| compound | space group | case | observed | method | result |
|---|---|---|---|---|---|
| Ag-Al compound AgAl | Fd-3m | zinc dopant on an aluminum site, site fraction 1/16 | - | rMS-RPBEl | electronic DOS in a window of about ±0.4 eV centered on the Fermi energy 0.348 states/eV per atom |
| CaYTeSe | R3m | - | - | r²SCAN | electronic DOS in a window of about ±0.4 eV centered on the Fermi energy 0.390 states/eV per atom |
| CaYPd5Ge2 (calcium yttrium palladium germanide) | P4/mmm | aluminum dopant on a germanium site, site fraction 1/8 | - | OFR2 | electronic DOS in a window of about ±0.4 eV centered on the Fermi energy 0.483 states/eV per atom |
| chalcopyrite As2MgSi | - | tin dopant on an arsenic site, Sn doping level: 12.5% | undoped As2MgSi (I-42d): band gap = 1.83 eV | r²SCAN | calculated largest energy gap near the Fermi level 0.315 eV; calculated gap between the highest occupied and lowest unoccupied levels 0.315 eV |
| Gd-Au-Cu compound GdAuCu4 | F-43m | iron dopant on a copper site, site fraction 1/16 | - | HSE06 | electronic DOS in a window of about ±0.4 eV centered on the Fermi energy 0.352 states/eV per atom; DOS spin polarization near E_F -11.79 %; total magnetization of the cell 32.22 μB; max. atomic spin moment m_s 7.119 μB |
| YTaAl | P4/nmm | neutral Al vacancy, 24-atom cell | - | r²SCAN | electronic DOS in a window of about ±0.4 eV centered on the Fermi energy 0.866 states/eV per atom |
| Pd2Si (palladium silicide) | P31m | gallium dopant on a silicon site (site 2 of 2), site fraction 1/9 | - | r²SCAN | a-axis lattice constant 6.493 Å; c lattice constant 3.501 Å; average distance from the dopant site to its 9 nearest neighbors 2.644 Å; ΔV/V (per-atom volumes) 0.591 % |
| In4AlAs5 (indium aluminum arsenide) | I-4 | gallium dopant on an indium site, site fraction 1/16 | - | PBEsol | substitutional energy -0.16 eV |